First-principles data

Formula, Space group, System, Functional, Remark, Result, measured
Fe2ZnSi, P4/mmm, uniaxial strain ∥ [001]: +4.5%, TPSS, -, density of electronic states g(E) within roughly 0.2 eV on either side of the Fermi level 0.990 states/eV per atom; ⟨vF⟩ 2.796 10⁵ m/s; spin polarization near EF -55.32 %; largest on-site spin moment 1.062 μB, -
Rh2Zn3Pt3, C222, -, PET-OMAD-S (machine-learned potential), -, polycrystalline shear modulus in the Voigt-Reuss-Hill approximation 66.89 GPa; Hill-averaged Young's modulus 181.6 GPa; Poisson's ratio (Hill) 0.358; longitudinal sound velocity vl (polycrystalline) 4.534 km s⁻¹; transverse sound velocity vt of the polycrystalline aggregate 2.134 km s⁻¹; θD from elastic constants 297.1 K, -
Nb6GaPt, Pm-3, -, r2SCAN, -, ΔHf -0.36 eV atom⁻¹, -
C6H11I3N2O, P21/c, -, r2SCAN, -, volume per atom 14.6 Å3/atom, "volume 13.64 Å³/atom (150 K, diffraction)"
BaNiS2O8, R-3, same cell size and shape as BaNiSe2O8, PBE0, -, calculated energy gap 6.61 eV, -
CoAg2Al2, Imm2, -, PBEsol, -, density of electronic states g(E) within roughly 0.2 eV on either side of the Fermi level 0.424 states/eV per atom, -
TiPtSi2, Pmmm, -, LAK, -, volume per atom 14.3 Å3/atom, -
Ba2CuH6, I4/mmm, -, HSE06, -, calculated energy gap 0.00 eV, -
SbAlF6, R-3, -, PET-OMat-S (machine-learned potential), -, polycrystalline shear modulus in the Voigt-Reuss-Hill approximation 23.07 GPa; Hill-averaged Young's modulus 48.76 GPa; elastic stiffness coefficient c11 46.34 GPa; elastic stiffness coefficient c12 -13.52 GPa; elastic stiffness coefficient c13 15.30 GPa; elastic stiffness coefficient c33 56.01 GPa, -
Y4AsSb2Se, Cmmm, -, LDA, doubtful: it includes the strain energy of another functional's geometry, total energy with respect to the P2/m-ordered phase 20.93 meV per atom, -
In5Ga2PSb6, R3m, -, PET-OMat-S (machine-learned potential), -, elastic stiffness coefficient c44 17.58 GPa; Poisson's ratio (Hill) 0.284; empirically estimated Vickers hardness 3.025 GPa; longitudinal sound velocity vl (polycrystalline) 3.550 km s⁻¹; transverse sound velocity vt of the polycrystalline aggregate 1.949 km s⁻¹; θD from elastic constants 201.3 K, -
LaFe2Ge, P63/mmc, -, HSE06, doubtful: the cell isn't fully relaxed; without LO-TO splitting, ω_max(Γ) 253 1/cm, -
C5H5N3S, P-1, -, MS1, -, CBM effective mass 2.32 m_e, -
Sc4TiMnCo6, P-3m1, -, PBEsol, -, density of electronic states g(E) within roughly 0.4 eV on either side of the Fermi level 0.995 states/eV per atom; spin polarization near EF 2.65 %; largest on-site spin moment 1.153 μB, -
PbSnO3, P4/mbm, -, AM05, -, calculated energy gap 1.27 eV, "PbSnO3 (Fd-3m): band gap 2.8 eV (powder, UV-vis diffuse reflectance)"
Pb2H3Cl, P-3m1, -, r2SCAN, -, optical transition energy (median) 4.439 eV, -